DFT results

Compound & Symmetry & Case & experiment & Functional & Remark & Result \\
\hline
ordered W$_{0.5}$Mo$_{0.5}$Se$_3$ & No. 38 & - & - & PBEsol & - & computed bandgap energy 0.00 eV \\
ZrSi & Cmmm & - & - & LDA & without LO-TO splitting & ω$_{max}$(Γ) 335 1/cm \\
zinc tin nitride & No. 6 & - & - & r²SCAN & - & energy relative to the ordered Pna21 structure 56.96 meV per atom \\
macedonite (lead titanate) & - & +0.8% biaxial strain in the (001) plane & unstrained PbTiO3 (P4mm): a = 3.896 Å (perovskite cell, c/a 1.063), density 7.72 g/cm³ (ceramic) & PBEsol & - & a-axis lattice constant 3.906 angstrom; c 4.108 angstrom; D$_{calc}$ 8.029 g/cc; mean distance to the closest neighbouring atom 2.008 angstrom; minimum first-shell coordination distance d$_{min}$ of Pb 2.521 angstrom; first-shell Pb bond distance (max.) 2.795 angstrom \\
Cu$_4$MnF$_7$ & No. 216 & - & - & PBE+U & - & enthalpy of formation -1.76 eV/atom \\
Ti$_2$CS MAX phase & - & at 8 GPa & Ti2CS (P63/mmc) at ambient pressure: volume 12.49 Å³/atom (diffraction) & PET-OMAD-S (machine-learned potential) & - & cell volume per atom 11.6 Å³ per atom \\
LiPtGaCl$_6$ & No. 163 & - & - & LDA & doubtful: a missing or small moment may come from starting with too little spin, or none & density of electronic states g(E) within roughly 0.4 eV on either side of the Fermi level 0.447 states/eV per atom \\
magnesium silicon nitride & No. 160 & - & - & PBE & - & cell volume per atom 11.1 Å³ per atom \\
BaPbZr$_2$O$_6$ & No. 25 & +0.5% uniaxial strain along [010] & - & PBEsol & - & cell volume per atom 14.6 Å³ per atom \\
HfSiC$_2$ & No. 156 & -0.5% biaxial strain in the (11-20) plane & - & PBE & without LO-TO splitting & ω$_{max}$(Γ) 846 1/cm \\
ZrSSe & No. 186 & - & - & r²SCAN & doubtful & density of electronic states g(E) within roughly 0.2 eV on either side of the Fermi level 0.084 states/eV per atom \\
HfZr2TiO8 & I-4 & - & - & PBEsol & - & computed lowest direct bandgap 3.503 eV \\